First-principles data

At the DFT (r2SCAN) level, MgHg2Te3 [P3m1] shows an a-axis length of 4.631 angstrom and a cell length c of 22.55 angstrom. At the rev-vdW-DF2 level, a neutral interstitial hydrogen atom (H_i) in Cu4Al3 [No. 148] (28-site supercell, μ_Al at the Al-rich limit) (remark: doubtful: it includes the strain energy of another functional's geometry) shows a formation energy of 1.36 eV. According to MACE-MPA-0 (machine-learned potential), MnAu4Ag [P4/mmm] (remark: not the ground state) has a modulus of rigidity (Hill average) of 20.48 GPa, a VRH Young's modulus of 57.85 GPa, an elastic modulus C11 of 112.5 GPa, an elastic modulus C12 of 108.5 GPa, an elastic modulus C13 of 104.7 GPa and an elastic modulus C33 of 138.5 GPa. According to DFT (r2SCAN), substitutional bismuth on the titanium site (Bi_Ti) (site 2 of 2) in TiAl3 [No. 139] (Bi doping level: 12.5%) has an electronic DOS in a window of about ±0.4 eV centered on the Fermi energy of 0.366 states/eV per atom. According to DFT (r2SCAN), VW2GeSi5 [No. 42] has an a-axis length of 4.534 angstrom, a b lattice parameter of 13.61 angstrom, a cell length c of 7.841 angstrom, a ρ_calc of 8.671 g/cm3, a mean NN distance of 2.581 angstrom and a minimum atomic pair distance r_min of 2.569 angstrom. At the DFT (r2SCAN) level, BaSi7P10 [No. 1] shows an a-axis length of 6.211 angstrom, a b lattice parameter of 8.148 angstrom and a cell length c of 8.196 angstrom. Measurements on BaSi7P10 (P1) find a = 6.154, b = 8.042, c = 8.14 Å (single crystal, single-crystal X-ray diffraction, on the paper's own axes). According to hybrid DFT (HSE06), a TiW2NbO8(100) slab [No. 35] (film thickness 10.1 Å) has a workfunction of 3.85 eV. According to DFT (PBEsol), a SrMg4(110) slab [No. 87] (film thickness 20.3 Å) has an electronic DOS in a window of about ±0.2 eV centered on the Fermi energy of 0.659 states/eV per atom. At the DFT (r2SCAN) level, substitutional tellurium on the sulfur site (Te_S) in a sheet of InBiS (substitution level 1/12) shows an energy of substitution of 0.45 eV. At the r²SCAN+D3(BJ) level, a neutral Al vacancy (7-fold site) in LaY2Cu2Al7 [C2/m] (36-atom cell, from the pure elements) shows a formation energy of 2.38 eV. According to MVS, a Ta5Mo(100) slab [No. 12] (film thickness 4.9 Å) has a workfunction of 3.58 eV. At the DFT (PBEsol) level, Au6Ag5Ge [No. 71] shows a lowest Γ-point phonon frequency excluding acoustic modes (imaginary reported as negative) of 44.77 cm-1.